compound  space group  case  method  remark  result  observed
MgSnF6  Fm-3m  -  LDA (VWN)  -  conduction-band effective mass 0.59 m_e  -
LaAuZn2Sn  I4mm  -  PBEsol  -  heat of formation -0.54 eV/atom  -
CdHfO3  R-3  lattice parameters set to MgHfO3 values  DD-RSH-CAM  -  computed electronic band gap 6.55 eV  -
Zn2SiGePAs3  P1  -  PET-OMat-S (machine-learned potential)  -  heat of formation -0.19 eV/atom  -
Dy2AsO2  I4/mmm  -  mBEEF  -  computed electronic band gap 0.00 eV  -
CdAlGaSe3Te  P1  -  r2SCAN  -  unit cell dimension a 5.891 Å; unit cell dimension b 5.980 Å; lattice parameter c 6.849 Å; crystal density 4.883 g/cm3; average nearest-neighbour interatomic distance 2.476 Å; smallest first-neighbour distance of gallium 2.428 Å  -
ScGeSe3  Cmc21  (010) plane strained biaxially by +1%, remaining dimensions unchanged  rVV10  -  lowest optical phonon frequency at Γ (imaginary shown as negative) 27.75 cm^-1  -
Hf2SnSe5Te  Cm  -  PBEsol  doubtful: it includes the strain energy of another functional's geometry  heat of formation -0.90 eV/atom  -
MgCdZn2Te2S2  Cm  -  r2SCAN  -  highest zone-center phonon frequency of the computed cell 341.0 cm^-1; E_mix (ref. MgCdZn2S4 and MgCdZn2Te4, both Cm) 57.10 meV atom⁻¹  -
RbMgH2F  P4/mmm  +2.25% axial strain along [110] at fixed cross-section  r²SCAN+D4+SOC  -  computed electronic band gap 3.32 eV  -
Cd2Hg2ZnS5  R3m  -  HSE06  -  average volume per atom 24.6 Å³/atom  -
V3Zn6Al2Ga  C2/m  2 GPa  r2SCAN  -  longest Ga–neighbour distance in the first coordination sphere 2.700 Å; ΔV/V0 -1.443 %  -
TiTa2  I4/mmm  -  r2SCAN  -  average volume per atom 17.7 Å³/atom  -
InGa2Sb3  C2/m  -  r2SCAN  -  heat of formation -0.13 eV/atom  -
SrAlSnH  P3m1  -  HSE06  -  heat of formation -0.51 eV/atom  -
TaRu  P4/nmm  -  r2SCAN  -  average volume per atom 16.0 Å³/atom  TaRu (P4/mmm): volume = 15.79 Å³/atom (diffraction)
Sn7Se2Te5  C2/m  +4.5% [100]/[010] shear strain  r2SCAN  doubtful: differences from other cells or methods may come from unequal k-meshes, smearings or other settings; without LO-TO splitting  maximum zone-center phonon frequency (no LO-TO splitting) 131 cm^-1  -
AlAsO4  P3121  -0.75% biaxial strain in the (0001) plane  r2SCAN  -  strain energy Es 0.331 meV atom⁻¹; mean in-plane stress (negative in compression) -0.521 GPa  -
GaSe  C2/m  -  LDA  -  computed electronic band gap 1.07 eV  GaSe (layered): band gap = 2.05 eV (300 K, direct)
MgHfRhGa  F-43m  -  HSE06  -  lowest optical phonon frequency at Γ (imaginary shown as negative) 93.17 cm^-1  -
BaMgF4  Cmcm  -  r2SCAN  without LO-TO splitting  maximum zone-center phonon frequency (no LO-TO splitting) 559 cm^-1  -
ScPtPd2  P4/mmm  -  r2SCAN  -  basal-plane resistivity due to electron-phonon scattering at 300 K 13.20 uOhm cm; e-ph resistivity at 300 K (I ∥ c) 9.279 uOhm cm; λ 0.249; electron mean free path at 300 K 13.10 nm  -
CaLa2Zn  P4/mmm  -  HSE06  -  DOS near EF (about ±0.2 eV) 0.656 states/eV per atom  -
Ag3Cd2BiO6  C2/m  (010) plane strained biaxially by -3%, remaining dimensions unchanged  r2SCAN  without LO-TO splitting  maximum zone-center phonon frequency (no LO-TO splitting) 649 cm^-1  -